Simulation summary

1. monoclinic Ca11Zn4Fe2As12 [#12]: DFT-PBE magnetic moment per atom 0.0 μB per atom
2. RuCoNi2Ge4 [Pm], -1.5% biaxial strain in the (001) plane: DFT-PBEsol distance from Ge to its farthest first-shell neighbor 2.793 Å, strain component in the direction normal to (001) 1.156 %
3. orthorhombic ordered Ba0.5Ca0.5Si2 [#20], biaxial ε_∥ = +0.75%, (010) plane: SevenNet-0 (machine-learned potential) elastic strain energy 0.605 meV per atom, direction-averaged in-plane stress σ_ip (positive for tension) 0.534 GPa
4. K2NiF4-type Sr2ZrO4, ε_biax = -4.5% in the (001) plane, all other strains zero: DFT-r2SCAN elastic strain energy 72.89 meV per atom, direction-averaged in-plane stress σ_ip (positive for tension) -18.58 GPa
5. MgHfTa2O8 [P2], on the lattice of MgTiTa2O8: DFT-PBEsol bulk modulus K 206 GPa
6. trigonal Hg2Zn2S3Se [#156]: HSE06+D3(BJ) computed lowest direct bandgap 0.795 eV
7. hexagonal AgIn [#187], biaxial ε_∥ = -1%, (11-20) plane: DFT-PBEsol unit-cell parameter a 3.177 Å, unit cell dimension c 4.477 Å, ρ_calc 9.338 g/cc, average nearest-neighbor distance ⟨d_NN⟩ 2.896 Å, shortest bond length from Ag to its first coordination sphere 2.896 Å, distance from Ag to its farthest first-shell neighbor 3.234 Å
8. trigonal SiGe11 [#156], +1.5% [11-20] uniaxial strain: DFT-PBE average transverse strain -0.246 %
9. ScGa2AlO6 [R3], +3% shear strain between [0001] and [11-20]: DFT-PBE elastic strain energy 2.371 meV per atom, stress in shear 2.420 GPa
10. cubic CsGeBr3 [#221], 0.5 GPa: DFT-PBE unit-cell parameter a 5.571 Å, ρ_calc 4.275 g/cc, average nearest-neighbor distance ⟨d_NN⟩ 3.016 Å, average distance from the Ge site to its 6 nearest neighbors 2.786 Å
11. B1 AlN: DFT-r2SCAN (remark: without LO-TO splitting) ω_max(Γ) 458 1/cm [measured: AlN (F-43m): highest zone-centre phonon = 646 cm⁻¹ (film, infrared spectroscopic ellipsometry)]
12. cubic Na2TaNbO6 [#225], 12 GPa: DFT-r2SCAN cell volume per atom 12 A^3/atom
13. orthorhombic ordered Sn0.5Si0.5O2 [#20], +0.8% [100] uniaxial strain: DFT-PBE (remark: without LO-TO splitting) ω_max(Γ) 1023 1/cm
14. trigonal CoAu2InBi [#156]: DFT-PBE ΔH_f 0.2 eV/atom
15. InS, ultrathin sheet, under an in-plane biaxial strain of +0.5%: DFT-r2SCAN hole effective mass m_h* harmonically averaged over directions 0.530 m_e
16. tetragonal TiVO4 [#119], -1% [001] uniaxial strain: DFT-PBE cell volume per atom 11 A^3/atom
17. rhombohedral Na2Mn3VO8 [#166]: DFT-r2SCAN N(E) within ~0.4 eV of E_F 0.323 states/eV per atom, spin polarisation near the Fermi level 84.43 %, maximum site-projected spin moment 3.346 μB
18. monoclinic ordered LaCl1.5Br1.5 [#6], +3.6% [010]/[001] shear strain: DFT-PBEsol hole effective mass m_h* harmonically averaged over directions 0.845 m_e, elastic strain energy 2.867 meV per atom, stress in shear 0.917 GPa
19. wurtzite Si0.5Ge0.5, biaxial ε_∥ = +3%, (0001) plane: GFN1-xTB (tight binding) cell volume per atom 24 A^3/atom
20. SnS2O6 [Pa-3]: DFT (LDA) ΔH_f -1.6 eV/atom
21. LiSbS2 [R-3m]: PBE0@PBE computed lowest direct bandgap 2.019 eV
22. monoclinic InTaCl8 [#3]: PET-OMat-S+D3(BJ) (machine-learned potential) ΔH_f -1.5 eV/atom
23. tetragonal CrZrCN [#123]: DFT (LDA) (remark: not the ground state; doubtful: it includes the strain energy of another functional's geometry) ΔH_f -0.6 eV/atom
24. rhombohedral Cr2AlNbSe6 [#146], biaxial ε_∥ = +0.75%, (0001) plane: DFT-r2SCAN magnetic moment per atom 0.4 μB per atom